NbSnPtS₆ (space group P3m1, No. 156), +3.38% shear deformation between [1-100] and [11-20]; rev-vdW-DF2; density of states within about 0.2 eV of the Fermi level 0.271 states/eV per atom; energy relative to the unstrained cell 4.078 meV/atom; shear stress 1.916 GPa
Fe₂Ga₂S₅ (space group P-3m1, No. 164); BEEF-vdW (remark: not the ground state); density of states within about 0.2 eV of the Fermi level 0.740 states/eV per atom; spin polarisation near the Fermi level -64.14 %; largest spin moment on one atom 3.335 μB
Sc₂W (space group I4/mmm, No. 139), at the lattice parameters of U₂W; AM05; density of states within about 0.2 eV of the Fermi level 1.231 states/eV per atom; mean Fermi velocity 2.570 10⁵ m/s
PrCuAl₃ (space group I4mm, No. 107); PBEsol+SOC; density of states within about 0.2 eV of the Fermi level 2.029 states/eV per atom; largest spin moment on one atom 1.858 μB; largest orbital moment on one atom, in size 1.957 μB
Ti₂TaNi (space group P4/mmm, No. 123); MS1; density of states within about 0.2 eV of the Fermi level 0.802 states/eV per atom; mean Fermi velocity 2.683 10⁵ m/s
Co₄Ga (space group I4/m, No. 87), -1.2% biaxial strain parallel to (001); DFT-r2SCAN; density of states within about 0.2 eV of the Fermi level 0.659 states/eV per atom; spin polarisation near the Fermi level -53.98 %; largest spin moment on one atom 1.760 μB
Co₂Pt₂Ni₃ (space group C2/m, No. 12), +1.6% uniaxial deformation along [010]; DFT (LDA); density of states within about 0.2 eV of the Fermi level 1.176 states/eV per atom; spin polarisation near the Fermi level -59.89 %; largest spin moment on one atom 1.704 μB
In₃As₂Sb (space group Immm, No. 71), +2% biaxial strain parallel to (001); DFT (LDA); density of states within about 0.2 eV of the Fermi level 0.557 states/eV per atom; energy relative to the unstrained cell 5.073 meV/atom; mean in-plane stress, positive in tension 1.718 GPa
Pt₅PdZn₄ (space group P4/mmm, No. 123); DFT-PBEsol; density of states within about 0.2 eV of the Fermi level 0.437 states/eV per atom
L10 CoPt (space group P4/mmm), +2.25% shear strain between [100] and [001]; DFT-HSE06 (remark: doubtful: it relaxed to a cell whose proportions differ from the given one's by over 8%); density of states within about 0.2 eV of the Fermi level 0.295 states/eV per atom; spin polarisation near the Fermi level -25.80 %; largest spin moment on one atom 2.496 μB; energy relative to the unstrained cell -2.698 meV/atom; shear stress 1.736 GPa [expt.: CoPt (P4/mmm): ordered moment = 1.7 μB (for Co, on a powder)]
Hf₂W₂N₃ (space group Imm2, No. 44), -2% biaxial strain parallel to (010); mBEEF; density of states within about 0.2 eV of the Fermi level 0.459 states/eV per atom
MnPd2Sn (space group Fm-3m); DFT-HSE06; density of states within about 0.2 eV of the Fermi level 0.301 states/eV per atom; spin polarisation near the Fermi level -7.38 %; largest spin moment on one atom 4.372 μB [expt.: ordered moment = 4.23 μB (for Mn, magnetic and neutron diffraction study)]